DFT results

Hf6AlGaN2 (Amm2) (uniaxial strain ∥ [001]: +0.8%) was studied in BEEF-vdW, where its calculated bandgap equals 0.0 eV.

Within HISS, SrMnSb2 (P4/nmm) (+0.75% biaxial strain in the (001) plane) is found to have a largest atomic spin magnetic moment of 4.551 Bohr magnetons. As measured, unstrained SrMnSb2 (orthorhombic Pnma) has an ordered moment of 3.8 μB (for Mn, neutron diffraction).

Within SevenNet-l3i5 (machine-learned potential), dipotassium oxide (K2O) (P42/mnm) (remark: without LO-TO splitting) is found to have a highest Γ-point phonon frequency of 286 cm-1.

zinc sulphide (ZnS) (P3m1) was studied in SG4, where its orientationally averaged effective hole mass (harmonic average) equals 0.377 m_0. In the lab, ZnS (phase not stated) shows a hole mass of 0.59 m_e.

CuCd2GaS4 (I-42m) (uniaxial strain ∥ [001]: -0.5%) was studied in GLLB-SC, where its calculated bandgap equals 2.0 eV.

Within PET-OMAD-S+D3(BJ) (machine-learned potential), Zn2GeO4 (R-3) (-3% uniaxial strain along [0001]) is found to have a lowest ω_opt(Γ) (< 0 if imaginary) of 58.77 cm-1.

Mo5Ni2 (C2/m) (at 3 GPa) was studied in CHGNet 0.3.0 (machine-learned potential) (remark: doubtful: it relaxed to a cell whose proportions differ from the given one's by over 8%), where its volume equals 14 Å3/atom.

Within DFT-PBEsol, Nb2MoIr3Co6 (Pmmm) (+2.4% equibiaxial strain in (001)) is found to have a volume of 13 Å3/atom.

Sr3MoS6 (C2/m) was studied in DFT (r2SCAN), where its ρ_calc equals 3.566 g cm⁻³, its average nearest-neighbor distance ⟨dNN⟩ equals 2.561 Å, its lattice constant a equals 11.88 Å, its unit-cell parameter b equals 7.033 Å, its unit-cell edge length c equals 7.256 Å and its β (conventional cell) equals 122.2 °.

Within DFT-PBEsol, iron mononitride (FeN) (I4/mmm) is found to have a density of states N(E) averaged over approximately EF ± 0.4 eV of 1.145 states/eV per atom, a Hill shear modulus of 86.05 GPa, a Young's modulus (Voigt–Reuss–Hill average) of 231.5 GPa, a largest atomic spin magnetic moment of 1.999 Bohr magnetons, a Poisson's ratio (Hill) of 0.345 and a polycrystalline longitudinal sound velocity of 7.125 km/s.

C4H9Cl2F3O3PSeSb (P21/c) (lattice parameters set to C4H9Cl2F3O3PSSb values) was studied in optB88-vdW, where its electron effective mass m* equals 2.13 m_0.

Sb2Si3S9 (P63/m) (-1% equibiaxial strain in (0001)) was studied in r2SCAN+D3(BJ), where its electron effective mass m* equals 0.73 m_0.

Within DFT (r2SCAN), CoPt4Fe3 (I4/mmm) (remark: not the ground state) is found to have a formation enthalpy of -0.3 eV/atom.

Within SevenNet-l3i5 (machine-learned potential), Cd6S2SeTe3 (P3m1) (remark: without LO-TO splitting) is found to have a highest Γ-point phonon frequency of 252 cm-1.

Sc6Mn3AlGa2C3 (C2/m) (-2.4% uniaxial strain along [100]) was studied in MACE-MPA-0 (machine-learned potential), where its energy difference ΔE with respect to the unstrained lattice equals 3.865 meV atom⁻¹ and its uniaxial stress (+ tensile, − compressive) equals -3.380 GPa.

silver thiogallate (AgGaS2) (P3m1) (uniaxial strain ∥ [11-20]: -3%) was studied in HISS, where its calculated minimum direct energy gap equals 2.232 eV and its orientationally averaged effective hole mass (harmonic average) equals 0.692 m_0. In experiments on unstrained AgGaS2 (I-42d), the band gap is 2.58 eV.

YCoZn4 (F-43m) (at 10 GPa) was studied in PET-MAD-S 1.6 (machine-learned potential), where its volume equals 14 Å3/atom.

Within DFT-PBEsol, Ti3Cr5 (Im-3m) (on the lattice of V3Cr5) is found to have an average nearest-neighbor distance ⟨dNN⟩ of 2.477 Å and an average nearest-neighbor distance at the 8-coordinate Ti site of 2.477 Å.

TiMnO4 (P21/c) (+2% equibiaxial strain in (001)) was studied in PBEsol+DMFT, where its largest lasting magnetic moment of any d shell in the paramagnetic regime equals 2.945 Bohr magnetons and its highest instantaneous on-site magnetic moment of the d electrons equals 3.150 Bohr magnetons.

Nb6FeRu (Pm-3) was studied in PET-OMat-S (machine-learned potential), where its bulk elastic modulus equals 196 GPa.

Within hybrid DFT (HSE06), cesium copper tribromide (CsCuBr3) (I4/mmm) (uniaxial strain ∥ [001]: +2.4%) is found to have a lattice constant a of 7.582 Å, a unit-cell edge length c of 11.72 Å, a ρ_calc of 4.298 g cm⁻³, an average nearest-neighbor distance ⟨dNN⟩ of 2.632 Å, a shortest center-to-vertex distance in the Br coordination polyhedron of 2.295 Å and a maximum first-shell Br–neighbour separation r_max of 2.350 Å.

Within vdW-DF2, Hf4CoNi3Si4 (Pmm2) (remark: doubtful: it includes the strain energy of another functional's geometry) is found to have a formation enthalpy of -0.3 eV/atom.

Within mBEEF, Mn2Ag3Al (P4mm) (remark: doubtful: it includes the strain energy of another functional's geometry) is found to have a formation enthalpy of 0.0 eV/atom.

Within SevenNet-l3i5 (machine-learned potential), Rh5Ni (P-3m1) is found to have a volume of 14 Å3/atom.

MnGeSe3 (Cmcm) was studied in DFT-PBEsol, where its net magnetization equals 0.6 μB per atom.

Zr6C (P-31m) was studied in MS-PBEl, where its density of states N(E) averaged over approximately EF ± 0.2 eV equals 0.846 states/eV per atom.

Within HSE06+D3(BJ), MoSnS4 (Pmmn) (remark: doubtful: it includes the strain energy of another functional's geometry) is found to have a formation enthalpy of -0.4 eV/atom.

Zn4SiGe3O12 (Cm) (biaxially strained by +3% in the (010) plane, cell otherwise fixed) was studied in DFT (r2SCAN), where its energy difference ΔE with respect to the unstrained lattice equals 6.152 meV atom⁻¹ and its average in-plane stress (tensile positive) equals 2.525 GPa.

ordered Cd0.375Zn0.625Te (R3m) (at 4.5 GPa) was studied in DFT (r2SCAN), where its volume equals 29 Å3/atom.

MgPtAu6 (I4/mmm) was studied in DFT (r2SCAN), where its C33 equals 167.1 GPa, its C44 equals 27.32 GPa, its Poisson's ratio (Hill) equals 0.423, its polycrystalline longitudinal sound velocity equals 3.271 km/s, its transverse wave speed cT in a polycrystalline solid equals 1.197 km/s and its Debye temperature (elastic) equals 157.1 K.

Within EAM (force field), hcp aluminum (uniaxial strain ∥ [0001]: +0.8%) is found to have an energy difference ΔE with respect to the unstrained lattice of 0.165 meV atom⁻¹ and a uniaxial stress (+ tensile, − compressive) of 0.399 GPa.

Within v2-sregTM, Sr2Au10AlGa (P-4m2) is found to have a density of states N(E) averaged over approximately EF ± 0.4 eV of 0.340 states/eV per atom.